Calculations on F6K2NaU in Fm-3m with SevenNet-0 (machine-learned potential) yield a volume of 19.2 Å^3/atom.
In experiments on unstrained P2SnZn (chalcopyrite, I-42d), a = 5.652, c = 11.305 Å (298 K) and the density is 4.527 g/cm³ (X-ray). With hybrid DFT (HSE06), we obtain for chalcopyrite P2SnZn in I-42d (+3% biaxial strain in the (110) plane) a lattice parameter a of 5.708 Å, a cell parameter along the c axis of 11.68 Å, a volumetric mass density of 4.299 g/cm3, a mean distance to the closest neighbouring atom of 2.447 Å, a shortest P–X distance (X in the first shell) of 2.419 Å and a longest P–X distance (X = first-shell neighbor) of 2.558 Å.
Calculations on Bi2MgO4 in C2/m (at 1.5 GPa) with DFT (r2SCAN) yield a theoretical band gap of 2.04 eV.
As measured, unstrained In7Te10 (R32) has a = 14.873, c = 18.91 Å (diffraction). Calculations on In7Te10 in R32 (+0.75% biaxial strain in the (0001) plane) with DFT (r2SCAN) yield a lattice parameter a of 15.38 Å, a cell parameter along the c axis of 19.15 Å, a volumetric mass density of 5.280 g/cm3, a mean distance to the closest neighbouring atom of 2.792 Å, a shortest Te–X distance (X in the first shell) of 2.744 Å and a longest Te–X distance (X = first-shell neighbor) of 2.875 Å.